crystal & symmetry & case & method & volume [A^3/atom] & experiment \\
\hline
MnFe2Al4 & R-3m, no. 166 & at 5 GPa & PET-OMat-S (machine-learned potential) & 13 & - \\
MoPtGa & Cmmm, no. 65 & -1% uniaxial strain along [100] & PET-OMat-S (machine-learned potential) & 15 & - \\
YFe2Al2 & I4/mmm, no. 139 & spins ferromagnetic & PBEsol & 16 & - \\
FeIn & P6/mmm, no. 191 & spins parallel & r²SCAN & 19 & - \\
MnGa2Al6 & P-62m, no. 189 & +1% uniaxial strain along [0001] & MACE-MPA-0 (machine-learned potential) & 15 & - \\
MnCr2SnSe6 & R3 & - & r²SCAN & 22 & - \\
Cd3STe2 & P1 & - & PBEsol & 27 & - \\
YAB (YAl3B4O12) & - & at 4 GPa & PET-OMat-S (machine-learned potential) & 9 & YAl3B4O12 (R32) at ambient pressure: volume 9.02 Å³/atom (diffraction) \\
1T-NbS2 & P-3m1, no. 164 & -1% uniaxial strain along [11-20] & GFN1-xTB (tight binding) & 15 & - \\
CuAlSTe & C2, no. 5 & - & HSE06 & 23 & - \\
K2LiTiCl6 & P-3m1, no. 164 & - & HSE06 & 26 & - \\
Y2Ni3RhB4C2 & C222 & - & PBEsol & 11 & - \\